HSE06 run on tetragonal MnPd2Pt9 (space group P4/mmm) (remark: doubtful) finished: magnetic moment = 0.8 μ_B/atom
PBEsol run on rutile vanadium dioxide (space group P42/mnm), -2.4% strain applied along the [110] axis finished: magnetic moment = 0.3 μ_B/atom
HSE06 run on FeCoPd4Si10 (space group C2/m) finished: magnetic moment = 0.2 μ_B/atom
LDA run on Mn2C (space group Pnnm), spins 90° spiral finished: magnetic moment = 0.0 μ_B/atom
PBEsol+SOC run on tetragonal Mn2RuGa (space group P4/mmm) finished: magnetic moment = 0.0 μ_B/atom; vs measured: Mn2RuGa (C1b, F-43m): saturation moment per atom = 0.1 μB (cubic film)
HISS run on rhombohedral HfCr3C2N2 (space group R-3m) (remark: not the ground state) finished: magnetic moment = 1.0 μ_B/atom
r2SCAN run on tetragonal YCu2O4 (space group I41/a), -1.5% isotropic strain within the (001) plane finished: magnetic moment = 0.1 μ_B/atom
HSE06 run on CoCu11 (space group C2/m), +3% biaxial strain in the (010) plane finished: magnetic moment = 0.2 μ_B/atom
HSE06 run on rhombohedral RbIn2TiCl6 (space group R3), +1.5% isotropic strain within the (0001) plane finished: magnetic moment = 0.1 μ_B/atom
WC+U run on monoclinic MgVSe2 (space group C2/m) finished: magnetic moment = 0.0 μ_B/atom
WC run on L12 PtNi3 (space group Pm-3m), +2.4% shear strain between [110] and [001] finished: magnetic moment = 0.6 μ_B/atom; vs measured: unstrained PtNi3 (Cu3Au type (L1_2), ordered, Pm-3m): saturation moment per atom = 0.38 μB (annealed, ordered; extrapolated to 0 K)
optPBE-vdW run on monoclinic copper(II) chloride (CuCl2) (space group P21/c) finished: magnetic moment = 0.3 μ_B/atom
HSE06 run on tetragonal Co4Pt5Cu (space group P4/mmm), +3% isotropic strain within the (001) plane finished: magnetic moment = 1.0 μ_B/atom
optB86b-vdW run on tetragonal CrFe2Ni5 (space group I4/mmm) (remark: doubtful) finished: magnetic moment = 0.6 μ_B/atom
PBEsol run on rhombohedral Sc2TiInO6 (space group R3), 4 GPa finished: magnetic moment = 0.1 μ_B/atom
r2SCAN run on L21 MnCo2Al finished: magnetic moment = 1.0 μ_B/atom; vs measured: saturation moment per atom = 0.99 μB (polycrystal, 5 K, SQUID magnetometry)